Simulation summary

Task: estimate the PW91 result for Al2Pb intermetallic in Fm-3m, cubic.
Answer: average v_F 8.899 10⁵ m/s

Q: What does PBEsol give for the manganese telluride MnTe in P6_3/mmc, hexagonal?
A: The average v_F is 3.270 10⁵ m/s and the largest atomic spin magnetic moment is 3.746 μ_B.
Experiment gives it an ordered moment of 4.35 μB (single crystal, for Mn, single-crystal neutron diffraction at 90 K).

Task: estimate the PBE result for the cobalt nickel tin silicide CoNiSnSi in P4mm, tetragonal (-1.5% biaxial strain in the (001) plane).
Answer: average v_F 3.205 10⁵ m/s

Task: estimate the PBEsol result for ordered W0.5Mo0.5N in Pmm2, orthorhombic (+1% uniaxial strain along [100]).
Answer: average v_F 5.384 10⁵ m/s

Q: What does rSCAN give for CuIn3 in R-3m (remark: doubtful)?
A: The average v_F is 11.57 10⁵ m/s.

Task: estimate the TPSS result for MnIrIn2 intermetallic in Fm-3m, cubic (at 3 GPa).
Answer: average v_F 4.936 10⁵ m/s and largest atomic spin magnetic moment 3.663 μ_B

Q: What does PBEsol give for hexagonal close-packed Ru?
A: The average v_F is 6.937 10⁵ m/s, the Drude ħω_p (rms average over x, y and z) is 8.906 eV, the ab-plane unscreened plasma frequency is 8.560 eV, the c-axis Drude plasma frequency is 9.561 eV, the direction-averaged resistivity scaling figure of merit (ρ_0λ) is 4.582 10⁻¹⁶ Ω m² and the in-plane ρλ product is 5.115 10⁻¹⁶ Ω m².
Measurements on Ru (P63/mmc) find a product of resistivity and mean free path of 5.06 10⁻¹⁶ Ω m² (film, by Fuchs' model, Fuchs-Sondheimer fit of resistivity against thickness).

Q: What does revPBE+D3(BJ) give for MgCuO2 in P4mm (on the lattice of MgSnO2)?
A: The average v_F is 6.043 10⁵ m/s.